DFT results

Compound; Space group; System; Functional; Remark; Result; experiment
orthorhombic MgSiN2; Pna21; +1.6% biaxial strain in the (001) plane; DFT-PBE; -; average volume per atom 11.1 A^3/atom; -
CrTiN2; P4/mmm; in the CrZrN2 lattice; DFT-PBE; -; magnetic moment 0.69 μ_B/atom; -
Hf3ZrN2; Amm2; at 15 GPa; DFT-PBEsol; -; average DOS within approximately ±0.2 eV of the Fermi level 0.424 states/eV per atom; -
MoSSe; -; sheet, -0.8% uniaxial strain in its plane, at right angles to a shortest lattice vector; HSE06@PBE; doubtful; conduction band minimum below the vacuum level 3.89 eV; -
In6Se5S; -; freestanding sheet, uniaxially strained by +2% along a shortest lattice vector, transverse dimensions unchanged; PBE+D3(BJ); doubtful; conduction band minimum below the vacuum level 4.38 eV; -
GeInSbTe4; -; freestanding sheet; DFT-PBE; doubtful; ionization energy 5.15 eV; -
TaTiAl6; C2/m; -; DFT-PBEsol; -; average volume per atom 15.6 A^3/atom; -
GeSn2S3Se3; Cm; in the ZrSn2S3Se3 lattice; rev-vdW-DF2; doubtful; average electron effective mass 0.36 m0; -
WIr; P4/nmm; -; DFT (LDA); -; average volume per atom 14.7 A^3/atom; WIr (Pmma): volume = 14.78 Å³/atom (diffraction)
LaLi2; P6/mmm; -; PET-MAD-S 1.6 (machine-learned potential); -; average volume per atom 26.5 A^3/atom; -
Zn3SSeTe; P3m1; -; DFT-PBE; -; average electron effective mass 0.09 m0; -
KClF4; I4/mcm; -; DFT-PBEsol; -; "lowest Γ-point phonon frequency excluding acoustic modes (imaginary reported as negative) 60.29 cm-1; relative permittivity ε_r (electronic contribution, averaged over directions) 2.290; isotropically averaged refractive index n(λ → ∞) 1.513; birefringence n_∥ − n_⊥ relative to the optic axis 0.111"; -
hexagonal Rb3Sb; P63/mmc; -4.5% uniaxial strain along [1-100], other dimensions held; DFT-PBEsol; without LO-TO splitting; highest Γ-point phonon frequency 106 cm-1; -
ZrTi3O8; Immm; +2% biaxial strain in (001), no Poisson relaxation; DFT-PBE; -; calculated band gap 1.80 eV; -
LaFeO3; Pm-3m; -; DFT-r2SCAN; -; "average DOS within approximately ±0.2 eV of the Fermi level 0.334 states/eV per atom; spin polarization near the Fermi level -43.01 %; maximum atom-resolved spin moment 3.277 μB"; LaFeO3 (Pnma): ordered moment = 4.4 μB (for Fe, 110 K, neutron powder diffraction)
TiIrSi2; P4/mmm; -; DFT-PBE; -; "cell parameter a 3.961 angstrom; c 3.545 angstrom; D_calc 8.848 g/cc; nearest-neighbor distance averaged over all atoms 2.658 angstrom"; -